When cubic perovskite PbMoO$_{3}$ is calculated with DFT (r2SCAN), the V/N is 13 Å^3/atom.
When In$_{4}$AlSb$_{5}$ (Imm2) (under an applied pressure of 1 GPa) is calculated with DFT (PBE), the calculated minimum direct band gap is 0.166 eV.
When vacancy-ordered double perovskite rubidium hexabromoplatinate is calculated with DFT (PBEsol), the effective mass of electrons is 0.43 m₀.
When a two-dimensional (2D) nanosheet of HfZrSe$_{10}$ is calculated with DFT (PBE), the calculated band-gap energy is 0.0 eV.
When CsRbSn$_{2}$I$_{6}$ (P4/mmm) is calculated with DFT (PBE), the effective mass of electrons is 0.10 m₀.
When Co$_{2}$AgCu$_{2}$ (C2/m) (uniaxial strain ε = +2% along [001]) is calculated with DFT (PBEsol), the longest Co bond length in the first coordination shell is 2.932 angstrom and the mean transverse strain ε$_{trans}$ is -0.809 %.
When a two-dimensional (2D) nanosheet of ZrTiTe$_{4}$ (biaxial strain ε$_{∥}$ = +1.2%) is calculated with DFT (PBEsol), the work function Φ is 4.9 eV.
When ZrGeSi4N8 (Pm) is calculated with DFT (PBEsol), the effective mass of electrons is 0.72 m₀.
We ran DFT (PBE) on AgLiTaNbO$_{6}$ (R3) (uniaxial strain ε = -2% along [0001]) and found that its mean transverse strain ε$_{trans}$ is 0.543 %.
When Sn$_{2}$S$_{3}$Te (R$\bar{3}$m) is calculated with DFT (PBE), the formation energy is -0.4 eV/atom.
When LaLuO$_{3}$ (lanthanum lutetium oxide) (P3m1) is calculated with hybrid DFT (HSE06), the calculated minimum direct band gap is 5.949 eV. Measurements on LaLuO3 (Pnma) find an optical gap of 5.6 eV (at an unstated temperature, on a single crystal).
We ran EAM (force field) on W$_{7}$Mo (P$\bar{4}$m2) (uniaxial strain ε = -1.5% along [110]) and found that its E$_{strained}$ − E$_{unstrained}$ is 3.769 meV per atom and its tension-positive uniaxial stress is -4.825 GPa.
When NbMoS$_{3}$ (P2$_{1}$/m) is calculated with SCAN, the calculated band-gap energy is 0.0 eV.
When Ga3PAs2 (P3m1) (+0.5% biaxial strain in the (0001) plane) is calculated with DFT (PBE), the lowest q = 0 optical phonon frequency ν$_{opt}$ (minus sign if imaginary) is 56.39 cm^-1.
We ran rev-vdW-DF2 on AlBSb2 (Pmma) (at 3 GPa) and found that its calculated band-gap energy is 0.0 eV.
We ran DFT (PBE) on YBiAl$_{2}$O$_{6}$ (I$\bar{4}$2m) and found that its lowest q = 0 optical phonon frequency ν$_{opt}$ (minus sign if imaginary) is -155.9 cm^-1.
We ran DFT (PBEsol) on hcp Zn (P63/mmc) (+1% uniaxial strain along [0001]) and found that its mean transverse strain ε$_{trans}$ is -0.082 %.
When spinel CdIn2O4 (Fd-3m) is calculated with HSE06@PBE, the calculated minimum direct band gap is 2.522 eV.
We ran PBE+U on LiFeRhF$_{6}$ (P4$_{2}$nm) and found that its formation energy is -2.4 eV/atom.
When Be$_{2}$RuPt (P4/mmm) is calculated with r2SCAN+rVV10, the electronic DOS in a window of about ±0.2 eV centered on the Fermi energy is 0.572 states/eV per atom and the mean Fermi velocity ⟨v$_{F}$⟩ is 5.164 10⁵ m/s.
When WCr$_{3}$Al$_{2}$C$_{2}$ (P3m1) is calculated with r2SCAN+rVV10, the electronic DOS in a window of about ±0.2 eV centered on the Fermi energy is 0.692 states/eV per atom.
We ran DFT (r2SCAN) on LiNbSe3 (R-3c) (at 2 GPa) and found that its ΔV/V$_{0}$ is -2.851 %.
We ran DFT-LDA on Ga$_{4}$NAs$_{3}$ (Cmmm) (under an applied pressure of 4 GPa) and found that its V/N is 16 Å^3/atom.
When Tm$_{4}$NiGa$_{6}$Sn$_{6}$ (Im$\bar{3}$m) is calculated with DFT (PBE), the a is 9.061 angstrom.
When chalcopyrite magnesium silicon nitride is calculated with r2SCAN+D3(BJ) (remark: doubtful: it includes the strain energy of another functional's geometry), the relative total energy (Pna21 phase taken as zero) is 32.78 meV per atom.
When LiAg$_{3}$ (I4/mmm) is calculated with revPBE+D3(BJ), the electronic DOS in a window of about ±0.2 eV centered on the Fermi energy is 0.289 states/eV per atom and the mean Fermi velocity ⟨v$_{F}$⟩ is 10.89 10⁵ m/s.
We ran PET-OMat-S (machine-learned potential) on hexagonal ZrP (P63/mmc) and found that its V/N is 19 Å^3/atom. Measurements on ZrP (Fm-3m) find a volume of 18.30 Å³/atom (diffraction).
When HfZrO$_{4}$ (HZO) (P2$_{1}$/m) (ε$_{biax}$ = -1% in the (001) plane) is calculated with DFT (PBEsol), the effective mass of electrons is 0.79 m₀.
We ran DFT (r2SCAN) on TaVWN3 (Amm2) (-1.2% uniaxial strain along [001]) and found that its V/N is 10 Å^3/atom.
We ran DFT (PBE) on Li$_{2}$CdSiO$_{4}$ (C222$_{1}$) and found that its a is 7.488 angstrom, its lattice parameter b is 8.088 angstrom, its c-axis length is 6.389 angstrom, its density is 3.748 g cm⁻³, its ⟨d$_{NN}$⟩ is 1.802 angstrom and its smallest first-neighbour distance of cadmium is 2.169 angstrom.
We ran DFT (PBEsol) on Cd$_{5}$S$_{3}$Se$_{2}$ (Cm) and found that its mean bond length between the Cd site and its 4 nearest neighbours is 2.567 angstrom.
When RbBe$_{2}$BO$_{3}$F$_{2}$ (R32) is calculated with DFT (r2SCAN), the static dielectric constant is 5.